Simulation summary

According to HSE06, Al<sub>2</sub>Ca<sub>3</sub>Ge<sub>3</sub>O<sub>12</sub> garnet has a theoretical direct band gap of 5.63 eV and a theoretical E<sub>g</sub> (with SOC) of 5.63 eV. As measured, it has an optical gap of 6.0 eV (garnet, approximate, absorption edge near 210 nm, diffuse reflectance).
According to r2SCAN, CeSrBaO<sub>4</sub> (Pnma, orthorhombic) has an elastic shear modulus of 41 GPa and a Young's modulus of elasticity of 107 GPa.
According to G0W0@HSE06, SnGe<sub>9</sub> (P2<sub>1</sub>, monoclinic) (start: HSE06) has a smallest direct quasiparticle gap from G0W0 on top of HSE06 of 0.42 eV and an excess of the smallest direct quasiparticle bandgap over the fundamental one in one-shot GW from HSE06 of 0.00 eV. Experiment gives Ge0.9Sn0.1 (alloy, Fd-3m) a smallest direct gap of 0.53 eV (film, 59 nm, 82 K, photovoltage spectroscopy).
At the r2SCAN level, Sc<sub>3</sub>CsO<sub>5</sub> (Pmmm, orthorhombic) shows a bulk modulus B of 89 GPa.
According to G0W0@r2SCAN, Ga<sub>5</sub>O<sub>6</sub>N (C2/m, monoclinic) (gap: G0W0, wavelength: 589, thickness: 500) has a one-shot GW gap E<sub>g</sub> to which the spectrum is adjusted of 4.28 eV.
According to r2SCAN, the (101) surface plane of Ni<sub>14</sub>ScSi (P4/mmm, tetragonal) (remark: on the ScNi7 side of (101), next to Ni and Sc) has a dissociative chemisorption energy of NH<sub>3</sub> with fragments on neighbouring sites at the r²SCAN level of -1.56 eV.
According to RPBE against the same mixture relaxed again, Pd3CuAs8 (R-3) (compare: mixture) has a RPBE formation energy with respect to the mixture of competing phases of 49 meV/atom.
At the r2SCANh level, GaCuZr (F-43m, cubic) shows a theoretical direct band gap of 0.22 eV, a theoretical E<sub>g</sub> (with SOC) of 0.14 eV, a D<sub>calc</sub> of 7.08 g/cc and a formation energy with respect to competing phases of 67 meV/atom.
According to HSE06, Bi4Ta2O11 (P-1) has a theoretical direct band gap of 4.14 eV, a theoretical E<sub>g</sub> (with SOC) of 3.76 eV, a D<sub>calc</sub> of 9.16 g/cc and a formation energy with respect to competing phases of -1 meV/atom. When Bi4Ta2O11 (phase not stated) is measured, the density is 9.306 g/cm³ (from XRD lattice parameters).
According to r2SCAN, A15 GaMo<sub>3</sub> has a total magnetic moment per atom of 0.00 μB per atom.
At the r2SCAN+rVV10 level, Rb4LiSn2VO7 (R3m) shows an enthalpy of formation of -2.02 eV per atom.
At the r2SCAN level, an isolated La impurity in Ag<sub>35</sub>La (P-6m2, hexagonal) shows a binding energy E<sub>bind</sub> between a dopant atom and a vacancy of 0.42 eV.